First-principles data

Crystal & Symmetry & System & Method & Result & experimental value \\
\hline
NaCl-type LaTe & - & - & DFT-PBE & density 6.48 g/cm³; energy above competing phases -167 meV/atom; cohesive energy 4.91 eV/atom; states at Fermi level 0.77 per eV per atom & density 6.68 g/cm³ (cubic, theoretical density) \\
Li2BeO2 & C2/c & - & DFT (r2SCAN) & density 2.37 g/cm³; cohesive energy 4.88 eV/atom & - \\
tetragonal ordered Mg0.25Zn0.75Pt & #123 & - & DFT (r2SCAN) & volume 14.4 Å³/atom & - \\
RbAuBr2 & R-3m & - & r2SCAN+rVV10 & density 5.73 g/cm³; cohesive energy 2.92 eV/atom & - \\
hematite (Fe2O3) & - & transition: Néel & r2SCAN+U linear response, Monte Carlo & Néel temperature by linear response 808 K & Néel temperature 963 K (α, corundum, canted antiferromagnet) \\
NaLuS2 & R-3m & - & DFT (r2SCAN) & shear modulus 37 GPa; Young's modulus 89 GPa & - \\
BaAl2B2O7 & Pmn21 & - & hybrid DFT (HSE06) & computed least direct gap 6.89 eV; density 4.08 g/cm³; energy above competing phases 33 meV/atom & BaAl2B2O7 (R32): optical gap 6.19 eV \\
monoclinic Cr2(BO3)F3 & #13 & - & r2SCAN+U & spin polarisation of a current along its best direction 0.0 %; largest altermagnetic splitting 0.00 eV; mean altermagnetic splitting 0.000 eV; lead of the best altermagnetic order over the best other -1.3 meV per magnetic atom & - \\
tetragonal barium manganese phosphide (BaMn2P2) & #139 & - & DFT (r2SCAN) & bulk modulus 55 GPa & - \\
tetragonal Ta-V-Re compound TaVRe & #107 & - & DFT (r2SCAN) & energy of formation -0.37 eV/atom & - \\
monoclinic V3O4F & #9 & - & r2SCAN+U & computed least direct gap 1.19 eV & - \\
RbCuF6 & R-3m & - & hybrid DFT (HSE06) & computed least direct gap 2.66 eV & - \\
orthorhombic magnesium vanadium oxide (Mg3V5O8) & #21 & - & r2SCAN+U & largest atomic moment 2.20 μB; magnetisation 0.22 T; lead of parallel spins over the best other order -250.1 meV per magnetic atom & - \\
tetragonal potassium manganese tantalum chloride (KMnTaCl7) & #131 & - & r2SCAN+rVV10 & net moment 0.00 μB/atom & - \\
monoclinic europium hafnium oxide (Eu2HfO4) & #14 & - & DFT-PBE & computed band gap 0.24 eV & - \\
cubic K2SnBr6 & #225 & - & DFT (r2SCAN) & energy of formation -1.35 eV/atom & K2SnBr6 (phase not stated): formation enthalpy -1218 kJ/mol (298 K) \\
ThMnCoGe2 & P4/nmm & - & DFT (r2SCAN) & volume 17.7 Å³/atom & - \\
hexagonal La-Au-Sn compound LaAuSn & #186 & - & DFT (r2SCAN) & volume 27.4 Å³/atom & - \\
tetragonal gallium tin chloride (GaSn2Cl5) & #140 & - & r2SCAN+rVV10 & volume 25.9 Å³/atom & - \\
monoclinic cesium protactinium oxide (Cs3PaO4) & #5 & - & DFT (r2SCAN) & density 5.89 g/cm³; energy above competing phases 6 meV/atom; cohesive energy 5.01 eV/atom & - \\
monoclinic ordered Ba0.5Sr0.5ThO3 & #11 & compare: mixture & RPBE & volume in RPBE 18.34 Å³ per atom; formation energy in RPBE -3.201 eV per atom & - \\
trigonal manganese fluoride (MnF2) & #162 & - & DFT (r2SCAN) & volume 12.7 Å³/atom & MnF2 (P42/mnm): volume 13.11 Å³/atom (diffraction) \\
rhombohedral potassium strontium magnesium phosphide (KSr2Mg2P3) & #166 & - & r2SCAN+rVV10 & volume 26.8 Å³/atom & - \\
orthorhombic LiAlGeO4 & #74 & - & DFT (r2SCAN) & density 4.51 g/cm³; energy above competing phases 30 meV/atom; cohesive energy 5.40 eV/atom & - \\
rhombohedral Sr3I2Cl4 & #166 & - & r2SCAN+rVV10 & energy of formation -2.59 eV/atom & - \\
CsPaSe3 & Pm-3m & - & r2SCAN+rVV10 & density 6.01 g/cm³; energy above competing phases -43 meV/atom; cohesive energy 4.79 eV/atom & - \\
zircon-type NbBO4 & - & - & DFT (r2SCAN) & volume 8.9 Å³/atom & volume 8.81 Å³/atom (diffraction) \\
rhombohedral europium magnesium aluminum oxide (EuMgAlO4) & #160 & - & the free ion's multiplets & free f ion's effective moment at 300 K 3.1 μB & - \\
tetragonal La-Ir-Be compound LaIr2Be2 & #139 & - & DFT (r2SCAN) & energy of formation -0.55 eV/atom & - \\
monoclinic CaNi(TeO3)2 & #15 & - & r2SCAN+U & density 4.60 g/cm³; energy above competing phases 31 meV/atom & - \\
tetragonal Sr2MnAlAsO3 & #129 & - & DFT (r2SCAN) & largest atomic moment 3.46 μB; magnetisation 0.36 T & - \\
tetragonal thallium silver iodide (TlAgI2) & #140 & - & hybrid DFT (HSE06) & volume 35.1 Å³/atom & volume 33.30 Å³/atom (diffraction) \\